DFT results

transition-state theory on rev-vdW-DF2//r2SCAN+rVV10 predicts that the reaction [CH3O3S]* + HfCl4 → Cl* + [CH3O3S]HfCl3 at a full inhibitor layer of methanesulfonic acid (bound by MeSO3H + NH2* → CH3SO3* + NH3; 3.4 per nm²) on a-Si3N4 surface bearing 4.3 NH2 groups and 4.3 NH groups per nm² (1.16 nm² surface unit cell, gas-phase pressure of 10 Pa) (remark: not checked against measurements; its edge-sharing tetrahedra may be unusually reactive; one patch of a glass that a learned potential made; the slab has a lower form; with estimated vibrations) has an Arrhenius desorption energy E_des of the gaseous product, T = 250 °C of 0.80 eV and a 250 °C desorption rate constant of the gaseous product, as log10(k/s⁻¹) of 11.7.
ωB97M-V/SMD//B3LYP-D4 with no outer waters gives [Al(H2NSO3)(H2O)5]²⁺ dissolved in water (octahedral, singlet, ligand bound by 1 sulfuryl O; ligand, in any protonation state: sulfamate) a Wiberg bond order from Al to the ligand's sulfuryl O of 0.44, a minimum aluminum–water Wiberg bond index of 0.36 and a largest Al–water Wiberg bond order of 0.38.
DD-PBE0 on HSE06 geometries predicts that Y on Si's site in diamond cubic Si (Fd-3m) (charge 0, spin 1/2, about C1 symmetry, nucleus: Y with 6 Si at 2.70 to 3.31 Å, part of the defect, 2.8 Å from the atom with the most spin) (remark: sensitive to the k-mesh) has a spin density integrated over the atom's Voronoi cell of 0.051 electrons.
DFT-r2SCAN gives wurtzite AlN with Zn on 12.5% of the cation sites and Si on 12.5% of the cation sites (stress-free, one quasi-random Al36Zn6Si6N48 cell) (remark: the same calculation in r2SCAN+rVV10 missed its lab check) a high-frequency relative permittivity ε_∞ perpendicular to c of 4.39 and an electronic contribution-only relative permittivity ε_∞,33, 3 ∥ c of 4.59.
DFT-r2SCAN gives an In atom (bonded to 6 O; 3.47 Å from the defect) at an O vacancy (charge 0; the missing O was bonded to 2 In and 1 Zn; nearest metals In at 1.7 Å, In at 1.9 Å, Zn at 2.1 Å, In at 3.4 Å and In at 3.5 Å) in amorphous In-Ga-Zn oxide (In:Ga:Zn = 10:1:1) (remark: not checked against measurements; a learned potential made the glass; it may ionize in a larger cell; with the core hole its sign may differ) an In 1s XPS binding energy shift (initial-state approximation) referenced to the mean of all In sites in the defect-free film of -0.24 eV and an initial-state In 1s core-level binding energy shift relative to the same atom in the defect-free structure of 0.09 eV.
RPBE predicts that CuNiSb2 (P-3m1) has a unit-cell parameter a of 4.143 Å and a cell length c of 5.206 Å. Experimentally, it has a = 4.057, c = 5.134 Å (300 K, synchrotron powder XRD).
rev-vdW-DF2 with spin-orbit coupling predicts that a parallel-aligned PtS2 homobilayer with AbC/AbC registry (atomic planes listed from the bottom, A/B/C for anions and a/b/c for cations) (remark: not checked against measurements) has a theoretical band-gap energy of 0.87 eV.
r2SCAN-D4//ωB97X-D3(BJ) predicts that the gas-phase dissociative electron attachment e⁻ + NbO(NH2)3 → Nb(NH2)3⁻ + O (remark: not checked against measurements; a structure keeps a stray imaginary mode; a ground state's spin is unsure) has a thermochemical threshold at 0 K of 7.91 eV.
scalar-relativistic r2SCAN gives an isolated pair of neutral F and Ne atoms (lowest electronic state found) an energy difference ΔE between the second-lowest and lowest electronic configurations found at a separation of 0.07 Å of 0.81 eV, an energy difference ΔE between the second-lowest and lowest electronic configurations found at a separation of 0.2 Å of 0.68 eV, an energy difference ΔE between the second-lowest and lowest electronic configurations found at a separation of 0.25 Å of 0.57 eV, an energy difference ΔE between the second-lowest and lowest electronic configurations found at a separation of 0.3 Å of 0.51 eV, an energy difference ΔE between the second-lowest and lowest electronic configurations found at a separation of 0.4 Å of 0.22 eV and an energy difference ΔE between the second-lowest and lowest electronic configurations found at a separation of 1.8 Å of 0.82 eV.
r2SCAN-D4//PBE0-D3(BJ) predicts that the gas-phase reaction InMe2(NEtMe) → InMe2(NHMe) + C2H4 (remark: not checked against measurements) has an enthalpy of reaction at 298 K of 84.4 kJ mol⁻¹.
HSE06+rVV10 on r2SCAN+rVV10 geometries gives one Fe adatom on free-standing 1L 1H-MoS2 with one substitutional Re (Re_Mo) (remark: the same calculation in r2SCAN+rVV10 missed its lab check) a depth of the deepest binding site below the free-atom energy (positive if bound) of 1.19 eV, a saddle-point energy for passing through, measured from the free-atom limit of 0.63 eV, a ΔE at the most stable site, relative to an adatom on the defect-free sheet of -0.15 eV and an E_TS for penetration vs. adatom on the pristine sheet of 1.67 eV.
DFT-HSE06 predicts that V_Ge in free-standing monolayer GeSe (puckered) (remark: one charge is never the lowest in HSE06 (negative U); such values missed their lab check) has a (0/−) charge transition level above the VBM of 1.16 eV, a (0/−) charge transition level below the CBM of 0.74 eV and an absolute (0/-1) transition level (vacuum level = 0) of -3.95 eV.
HSE06 (relaxed in HSE06) predicts that O-vacancy defect in an a-In-Zn-O film composition of In:Zn = 1:2 (atomic) (realization no. 5 of the 156-atom cell, electron chemical potential at the CBM, atomic reference ½O2) (remark: a learned potential made the glass; not checked against measurements) has a formation energy at the most stable site in charge state +2 of 2.06 eV and a formation energy at the most stable site in charge state 0 of 2.30 eV.
harmonic transition-state theory on rev-vdW-DF2 gives the reaction RhCp(CO)2* + O* → Rh(cyclo[CCHCHCHCH])(CO)2* + OH* on Rh(111) precovered with 10.2 O per nm² (slab cell with a surface area of 1.57 nm²) (remark: this method missed its lab check on clean surfaces' barriers; may be too fast, as any rise to the separated fragments isn't counted) a base-10 logarithm of the per-site forward rate constant in s⁻¹ at 200 °C and unit coverages of -6.3, a base-10 logarithm of the per-site forward rate constant in s⁻¹ at 300 °C and unit coverages of -2.9 and a base-10 logarithm of the per-site forward rate constant in s⁻¹ at 400 °C and unit coverages of -0.5.
r2SCAN on r2SCAN+rVV10 geometries gives the 180° domain wall on (11-20) in wurtzite Al0.417In0.583N (the armchair inversion boundary, one random arrangement of 240 sites) (remark: not checked against measurements) a σ_DW of 285 mJ/m² and a mean domain-wall motion barrier (rigid planar wall, one step) of 286 mJ/m².
rev-vdW-DF2//r2SCAN+rVV10 predicts that the reaction Zr* + 4 F* + HBr(g) → Zr vacancy + ZrF3Br(g) + HF(g) at a top Zr atom (originally bonded to 6 F) on β-ZrF4(100) (1.54 nm² cell) (remark: r2SCAN+rVV10 missed its lab check on which materials etch) has an overall reaction energy per atom removed of 2.79 eV.